At the MS2 level, a H$_{\mathrm{i}}$[0] center in alpha-KHF$_2$ (I4/mcm) (32-atom cell, from the pure elements) (remark: doubtful: it includes the strain energy of another functional's geometry) shows an energy of formation of 4.74 eV. At the PBE+D3(BJ) level, the (11$\bar{2}$0) face of rhombohedral BiP (R3m) (12.2 Å film) shows an IP of 4.28 eV. At the PBE level, an As$_{\mathrm{Si}}$ center in C54-TiSi$_2$ (under +2.4% of biaxial strain in the (001) plane, 1 in 24) shows an energy of substitution of -0.10 eV. At the LDA level, monoclinic LaSc$_4$AlN$_6$ (C2/m) shows a calculated energy gap of 0.33 eV. According to r²SCAN, a (001) film of Co2CuAl (about 8 Å thick (on the ordered crystal's own axes), with In for the outermost Al) has a mean density of states in a window of roughly ±0.2 eV centred on E$_F$ of 0.620 states/eV per atom, a spin polarization near E$_F$ of -36.81 % and a largest local spin magnetic moment μ$_{spin}$ of 1.880 μB. At the r²SCAN level, LaScTa2O8 (Cm) shows a calculated energy gap of 3.87 eV. At the PBE0@PBE level, the (010) face of monoclinic SnGeO$_4$ (P2$_1$/c) (7.5 Å film) shows a calculated smallest direct gap of 3.263 eV. According to PBE, the (110) face of CsCl-type CoFe (9.9 Å film) has an E$_{vac}$ − E$_F$ of 4.84 eV. At the PBEsol+D3 level, the (10$\bar{1}$0) face of wurtzite MgTe (4.0 Å film) shows a CBM depth below vacuum of 2.96 eV. At the LDA level, Cl substituting for S in TaMoS2Se2 (P-6m2) (1 in 8) (remark: doubtful: it includes the strain energy of another functional's geometry) shows an energy of substitution of -0.74 eV. At the SevenNet-0 (machine-learned potential) level, the (11-20) surface of TiMoC2 (R-3m) (6.1 Å film) shows an E$_{surf}$ of 2.69 J/m^2. As measured, AgCl (Fm-3m) has a volume of 21.33 Å³/atom (diffraction). According to PBEsol, rock-salt AgCl (Fm-3m) has a mean atomic volume of 20.2 A^3/atom. According to PBEsol, the (110) surface of Fe2CoCu (Pmmm) (4.2 Å film) has a magnetization M of 1.85 Bohr magnetons per atom. According to HSE06, the (010) surface of MgSiP2 (Pna21) (8.1 Å film) has an IP of 6.10 eV. According to LDA, tetragonal CaZrAl$_2$Pb$_2$ (I4mm) has a frequency of the lowest Γ-point optical mode (negative values denote imaginary frequencies) of 51.93 1/cm. According to PBE, the (010) surface of InSb3Se2Te4 (Cm) (6.3 Å film) has a ⟨d$_{NN}$⟩ of 2.727 angstrom, a film thickness measured between the outermost atomic centers of 4.571 angstrom and a smallest interatomic separation of 2.517 angstrom. According to LDA, a Cd$_{\mathrm{Ga}}$ center in rhombohedral In$_3$GaSbP$_3$ (R3m) (1 in 4) (remark: doubtful) has an energy of substitution of 0.74 eV. At the LDA level, the (110) face of tetragonal Ta$_2$VC$_3$ (I4/mmm) (4.4 Å film) shows a mean density of states in a window of roughly ±0.2 eV centred on E$_F$ of 0.446 states/eV per atom. According to PBE, the (110) surface of CoNiGeSi (P4mm) (8.9 Å film) (remark: doubtful: it includes the strain energy of another functional's geometry) has an E$_{surf}$ of 0.89 J/m^2. Experimentally, bulk BaO (NaCl type, Fm-3m) has a smallest direct gap of 3.98 eV (single crystal, 2 K, direct gap at X point). According to PW91, the (001) face of rock-salt BaO (Fm$\bar{3}$m) (8.4 Å film) has a calculated smallest direct gap of 2.281 eV. According to rev-vdW-DF2, a sheet of trigonal CoCl$_2$ (P$\bar{3}$m1) (1 layer) has a magnetization M of 1.00 Bohr magnetons per atom. According to PBE, ZnS (Cm) has a cell parameter a of 6.664 angstrom, a unit-cell edge length b of 3.848 angstrom and a lattice constant c of 15.89 angstrom. According to optB88-vdW, the (110) face of tetragonal WMoSi$_4$ (P4/mmm) (4.5 Å film) has a mean density of states in a window of roughly ±0.2 eV centred on E$_F$ of 0.641 states/eV per atom. According to LDA, a sheet of BiBr3 (C2/m) (1 layer) has an IP of 7.07 eV.